Q: What does GFN1-xTB (tight binding) give for In4PAs2Sb in R3m (remark: without LO-TO splitting)?
A: The highest-frequency Γ mode without LO–TO splitting is 327 1/cm.

Task: estimate the r2SCAN result for WCu2Al in P4mm, No. 99.
Answer: crystal density 10.61 g/cm^3, avg. NN distance rNN 2.542 angstrom, cell parameter a 2.753 angstrom, c-axis lattice parameter 6.979 angstrom and ⟨d⟩ from the W site to its 12 NNs 2.733 angstrom

Task: estimate the HSE06 result for Ag2PbBr4 in C2/m, No. 12.
Answer: effective mass of electrons 0.52 m₀

Q: What does HSE06 give for Ti6Al3CN2 in C2/m, No. 12?
A: The Debye temperature (elastic) is 719.7 K.

Q: What does SevenNet-0 (machine-learned potential) give for orthorhombic B19 TiNi?
A: The V/N is 14 Å³ per atom.
When TiNi (P21/m) is measured, the volume is 13.64 Å³/atom (diffraction).

Task: estimate the HISS result for C in Fd-3m (+1.12% shear strain between [001] and [110]).
Answer: lowest Γ-point phonon frequency excluding acoustic modes (imaginary reported as negative) 1417 1/cm

Task: estimate the B3LYP result for RbNaCdO2 in C2/m, No. 12 (remark: without LO-TO splitting).
Answer: highest-frequency Γ mode without LO–TO splitting 459 1/cm

Q: What does PET-OMat-S (machine-learned potential) give for Zr2InN in P6_3/mmc, No. 194 (remark: without LO-TO splitting)?
A: The highest-frequency Γ mode without LO–TO splitting is 494 1/cm.

Q: What does SCAN+rVV10 give for Hg3Mg3S5Te in P3m1?
A: The E_f is -0.9 eV atom⁻¹.

Q: What does HISS+SOC give for BaSbO3 in R-3 (-0.75% biaxial strain in the (11-20) plane)?
A: The lowest Γ-point phonon frequency excluding acoustic modes (imaginary reported as negative) is 37.99 1/cm.

Task: estimate the HISS result for Cd3Hg2SeTe4 in R3m.
Answer: calculated energy band gap 1.0 eV

Q: What does PBEsol give for ordered Ga0.625In0.375As in P3m1, No. 156?
A: The V/N is 25 Å³ per atom.

Task: estimate the rVV10 result for CrGa2S4 in P-3m1 (-0.75% biaxial strain in the (0001) plane).
Answer: V/N 21 Å³ per atom

Q: What does PBEsol give for GePb5C2 in Pmm2, No. 25 (remark: without LO-TO splitting)?
A: The highest-frequency Γ mode without LO–TO splitting is 540 1/cm.

Q: What does r2SCAN+SOC give for CuRh2Pt in I4/mmm?
A: The E_f is 0.0 eV atom⁻¹.

Q: What does PBEsol give for ordered Ti0.75Zr0.25 in Cmmm, No. 65 (fixed Sc3Zr cell) (remark: doubtful)?
A: The direction-averaged Drude plasma frequency is 4.475 eV and the direction-averaged resistivity scaling figure of merit (ρ0λ) is 7.220 10⁻¹⁶ Ω m².

Task: estimate the PBEsol result for MoRuSi in I4mm.
Answer: lowest Γ-point phonon frequency excluding acoustic modes (imaginary reported as negative) 177.8 1/cm, ρph(300 K) in the ab plane 27.80 micro-ohm cm, phonon contribution to the c-axis resistivity at 300 K 54.83 micro-ohm cm, electron-phonon coupling constant λ 0.899 and mean free path of electrons at 300 K 4.203 nm

Task: estimate the optB88-vdW result for ordered Al0.6Ga0.4As in R3m, No. 160.
Answer: effective mass of electrons 0.07 m₀

Q: What does LDA (VWN) give for MgAgCl3 in R-3 (remark: doubtful)?
A: The harmonic average of the effective mass of holes over crystal directions is 2.023 m₀.

Q: What does AM05 give for NbCr2C2 in R-3m, No. 166 (uniaxially strained by +1.5% along [1-100])?
A: The V/N is 10 Å³ per atom.

Task: estimate the MACE-MPA-0 (machine-learned potential) result for ordered Pt3Te1.5Se0.5 in R3, No. 146.
Answer: elastic stiffness constant C44 11.44 GPa, isotropic Poisson ratio (VRH) 0.390, polycrystalline longitudinal sound velocity 3.095 km/s, transverse wave speed cT in a polycrystalline solid 1.315 km/s and Debye temperature (elastic) 160.6 K

Task: estimate the PBEsol result for KAlS3 in Cmc2_1, No. 36 (fixed KTlS3 cell).
Answer: lowest Γ-point phonon frequency excluding acoustic modes (imaginary reported as negative) -150.8 1/cm

Q: What does PBEsol+D3(BJ) give for Cu2SiSe3 in Cmc21?
A: The calculated smallest direct gap is 0.576 eV.

Q: What does HSE06 give for In3P2Sb in Cm, No. 8?
A: The V/N is 29 Å³ per atom.